First-principles data

We ran r²SCAN on monoclinic Cd$_2$Mg$_2$STe$_3$ [Cm, No. 8] and found that its hole conductivity effective mass (directional harmonic mean) is 0.381 m₀.

In the lab, VTa2O6 (P42/mnm) shows a volume of 11.05 Å³/atom (diffraction). When monoclinic VTa$_2$O$_6$ [C2/m, No. 12] is calculated with r²SCAN, the average volume per atom is 12.5 Å³ per atom.

We ran HSE06 on a (11-20) film of LaZrPd2Sb2 (about 9 Å thick (on the ordered crystal's own axes)) and found that its computed electronic band gap is 0.00 eV.

We ran r²SCAN on the (010) face of monoclinic HgSn$_2$Pb$_2$S$_5$ [Cm, No. 8] (6.2 Å film) and found that its conduction band minimum below the vacuum level is 4.02 eV.

When Nb substituting for V in MgCu2V2O8 [C2/m] (1 in 4) is calculated with r²SCAN (remark: not the ground state; doubtful: it includes the strain energy of another functional's geometry), the energy of substitution is -1.09 eV.

We ran PBEsol on orthorhombic Li$_2$RbCsBr$_4$ [Imm2, No. 44] and found that its electron effective mass m* is 0.37 m₀.

We ran SOGGA on a neutral O vacancy in Y6In2NO [Fm-3m] (40-atom cell) and found that its electronic density of states near the Fermi level (within about 0.4 eV) is 0.550 states/eV per atom.

Measurements on MnKF3 (Pnma) find an ordered moment of 4.8 μB (for Mn, give or take 0.2, at 10 K, by neutron diffraction, on a powder). We ran HSEsol on tetragonal MnKF$_3$ [I4/mcm, No. 140] and found that its computed largest energy gap near the Fermi level is 5.028 eV, its computed electronic gap between occupied and empty levels is 5.028 eV and its maximum local spin moment is 4.416 Bohr magnetons.

We ran WC on the (10$\bar{1}$0) face of hexagonal SnY$_2$C [P6$_3$/mmc, No. 194] (12.4 Å film) (remark: doubtful) and found that its electronic density of states near the Fermi level (within about 0.2 eV) is 0.496 states/eV per atom.

We ran PBEsol on orthorhombic PbSn$_3$Ti$_{12}$ [Imm2, No. 44] and found that its bulk elastic modulus is 124 GPa.

When the (100) face of tetragonal HgCdS$_2$ [P$\bar{4}$m2, No. 115] (14.5 Å film) is calculated with HSE06, the computed minimum vertical band gap is 1.620 eV.

We ran r²SCAN on the (100) face of tetragonal AgAuMn [I4mm, No. 107] (8.3 Å film) and found that its work function Φ is 4.12 eV.

When a neutral missing tin atom in triclinic SnK$_2$Se$_3$ [P$\bar{1}$, No. 2] (36-atom cell, from the pure elements) is calculated with LDA (remark: doubtful: it includes the strain energy of another functional's geometry), the formation energy E$_f$ is 2.08 eV.

When a palladium dopant on a copper site in tetragonal CuYOSe [P4/nmm, No. 129] (1 in 8) is calculated with r²SCAN, the a is 3.876 Å, the c is 8.774 Å, the doped-site bond distance d$_{avg}$, averaged over the 8 nearest neighbours is 2.670 Å and the lattice volume change on a per-atom basis is 0.639 %.

When tetragonal Sn$_2$Cu$_2$PtNiSc$_2$ [P$\bar{4}$m2, No. 115] is calculated with r²SCAN, the theoretical density is 9.021 g cm⁻³, the nearest-neighbor distance averaged over all atoms is 2.742 Å, the average distance from Pt to its 8 nearest neighbors is 2.804 Å and the average distance from Ni to its 8 nearest neighbors is 2.731 Å.

When the (100) face of tetragonal Zn$_2$MgSe$_3$ [I$\bar{4}$m2, No. 119] (8.1 Å film) is calculated with HSE06, the computed electronic band gap is 3.12 eV.